Formula, Space group, Functional, Result, lab value
RbGeB₃O₇, Pna2₁, HSE, calculated smallest direct gap 6.70 eV; calculated E_g (with SOC) 6.70 eV, -
bismuth tantalum oxide Bi₄Ta₂O₁₁, P1̄, HSE, calculated smallest direct gap 4.14 eV; calculated E_g (with SOC) 3.76 eV; D_calc 9.16 g/cm3; energy above the convex hull of competing phases -1 meV atom⁻¹, Bi4Ta2O11 (phase not stated): density = 9.306 g/cm³ (from XRD lattice parameters)
trititanium pentaoxide, C2/m, r2SCAN+U, calculated smallest direct gap 0.55 eV, "band gap = 0.3 eV (single crystal, 295 K, onset of optical conductivity from polarized reflectivity)"
TlIn11Th2(BO3)14, R-3, r²SCAN, calculated smallest direct gap 2.75 eV, -
Li3N, Pm-3m, HSE, calculated smallest direct gap 2.63 eV; D_calc 1.02 g/cm3; energy above the convex hull of competing phases 7 meV atom⁻¹, "Li3N (hexagonal, P6/mmm): density = 1.27 g/cm³ (298 K)"
ZnBe3O4, I-42m, HSE, calculated smallest direct gap 6.37 eV, -
AgGeF5, C2/c, HSE, calculated smallest direct gap 4.41 eV; calculated E_g (with SOC) 4.25 eV, -
Re2O7, Cmc21, HSE, calculated smallest direct gap 3.36 eV, -